At the HSE06 level, Pb4SnSTe4 in I4/mmm (uniaxial [001] strain of -1.6%) shows a mean atomic volume of 32 Å3/atom.

At the PBEsol level, Ti4O5 in I4/m (-1% biaxial strain in the (100) plane) shows a calculated band gap Eg of 0.0 eV.

At the mBEEF level, MnIr3Al2 in P-3m1 (at 20 GPa) shows a mean atomic volume of 12 Å3/atom.

At the HSE06 level, BaSrPb4O6 (barium strontium lead oxide) in Amm2 shows a density of 7.444 g/cm³, a mean NN distance of 2.261 angstrom, a cell parameter a of 7.985 angstrom, a unit-cell parameter b of 6.315 angstrom, a lattice constant c of 10.17 angstrom and an average Pb-site bond length (3 nearest neighbors) of 2.209 angstrom.

At the HSE06+D3 level, Sc4Se3Te3 in R-3m (-0.75% (0001) biaxial strain) shows a calculated band gap Eg of 1.0 eV.

As measured, unstrained CuO (C2/c) has a volume of 9.85 Å³/atom (diffraction). At the r2SCAN level, CuO (copper oxide) in R3m (+2.4% (0001) biaxial strain) shows a mean atomic volume of 11 Å3/atom.

At the PBEsol level, CaCu4In in F-43m shows a mean atomic volume of 15 Å3/atom.

According to LDA, Pt7AlGe2 (platinum aluminum germanide) in I4/mmm has an average DOS within approximately ±0.2 eV of the Fermi level of 0.434 states/eV per atom.

According to TM, D019 WCo3 (nonmagnetic calculation) has an average DOS within approximately ±0.2 eV of the Fermi level of 0.995 states/eV per atom.

At the PET-OMAD-S (machine-learned potential) level, HfSnO4 (hafnium tin oxide) in Pmn2_1 (uniaxial [001] strain of +1%) shows a mean atomic volume of 12 Å3/atom.

At the HSE06 level, Y2FePt3Si4 in P-4m2 shows a C33 of 250.8 GPa, a C44 of 81.07 GPa, an isotropic Poisson ratio (VRH) of 0.305, a polycrystalline longitudinal elastic wave velocity vl of 5.347 km/s, an aggregate shear-wave velocity VS of 2.829 km/s and a Debye temperature from elastic constants of 370.5 K.

At the LDA+U level, HfTaO4 in P-421m shows an average DOS within approximately ±0.4 eV of the Fermi level of 0.493 states/eV per atom.

In experiments on LiTaO3 (R3c), the density is 7.45 g/cm³ (single crystal, trigonal 3m). At the PBEsol level, LiTaO3 (lithium tantalum oxide) in Cmcm shows a cell parameter a of 6.589 angstrom, a unit-cell parameter b of 7.526 angstrom, a lattice constant c of 5.636 angstrom, a density of 5.606 g/cm³, a mean NN distance of 1.903 angstrom and a smallest separation between any tantalum atom and another atom of 1.795 angstrom.

According to r2SCAN+rVV10, the Ti-Nb-Co-Al compound Ti2NbCo8Al in Fmmm (-1% (001) biaxial strain) has a calculated band gap Eg of 0.0 eV.

At the PET-OMat-S (machine-learned potential) level, the Co-Ag-Fe-Ni compound Co6Ag2FeNi in Amm2 shows a lowest Γ-point phonon frequency excluding acoustic modes (imaginary reported as negative) of 21.75 cm-1.

According to TASK, PbHfO3 (lead hafnium oxide) in R3c has an onset of the high-absorption region (α ≥ 10/μm) of 5.011 eV, a reflectivity at 589 nm of 13.91 %, a real refractive index (589 nm) of 2.190, an optical extinction coefficient at a wavelength of 589 nm of 0.000, a real refractive index (193 nm) of 3.229 and an optical extinction coefficient at a wavelength of 193 nm of 0.831.